Calculated properties

1. LaCe3Ni4Bi4 (No. 215): DFT-PBEsol theoretical density 9.717 g/cc, ⟨dNN⟩ 2.808 angstrom, length of lattice vector a 6.531 angstrom, mean interatomic distance between lanthanum and its 4 nearest neighbouring atoms 2.889 angstrom, mean interatomic distance between cerium and its 4 nearest neighbouring atoms 2.808 angstrom
2. PtMn (P4/mmm): DFT-PBEsol (remark: doubtful: the run may have ended in a false, metastable or unconverged electronic or spin state) DOS near EF (about ±0.4 eV) 0.654 states/eV per atom, maximum local spin moment 3.494 μ_B [measured: ordered moment = 4.3 μB (tetragonal, for Mn, 290 K)]
3. Ba4Zn2As2BiSb (No. 6): DFT-PBEsol V/N 34 Å3/atom
4. Sc4AsSe3 (No. 139), Si substitutional on As, 1/4 substitution: DFT-PBEsol DOS near EF (about ±0.4 eV) 0.467 states/eV per atom
5. RhPt5, (100) film, about 10 Å thick, with Pd for the outermost Pt: DFT-r2SCAN E_vac − EF 5.0 eV
6. BaBiBO4 (C2/m): DFT-r2SCAN (remark: doubtful) directionally averaged hole effective mass (harmonic mean) 3.024 m_0
7. Y2Pd6B (P4/mmm), neutral Pd vacancy (12-fold site), 36-atom cell: HISS DOS near EF (about ±0.4 eV) 0.260 states/eV per atom
8. CsSbF4 (C2), (100) surface, 3.8 Å film: DFT-PBEsol electron affinity 2.5 eV
9. Nb4N5 (No. 87): DFT-PBEsol V/N 11 Å3/atom [measured: volume = 11.28 Å³/atom (diffraction)]
10. Cd2Zn4SSe5 (Cm): DFT-r2SCAN V/N 24 Å3/atom
11. Hf2CoGe2 (P4/mbm): HSEsol DOS near EF (about ±0.2 eV) 0.363 states/eV per atom
12. Cu2MnSiS4 (I-42m), (100) surface, 5.3 Å film: PET-OMat-S (machine-learned potential) surface energy per unit area 0.4 J m-2
13. Pt5Au (No. 123), Al substitutional on Pt (site 3 of 3), 1/20 substitution: MS0 DOS near EF (about ±0.4 eV) 1.130 states/eV per atom
14. monoclinic indium niobate, Mo substitutional on In, 1/4 substitution: DFT-r2SCAN (remark: doubtful) maximum local spin moment 1.869 μ_B
15. Fe3Pt5Co2 (No. 10): DFT-r2SCAN DOS near EF (about ±0.4 eV) 0.553 states/eV per atom, spin polarisation near the Fermi level -49.74 %, maximum local spin moment 3.350 μ_B
16. LaOH (No. 166), (11-20) face, d_slab = 10.0 Å: DFT-r2SCAN electron affinity 1.1 eV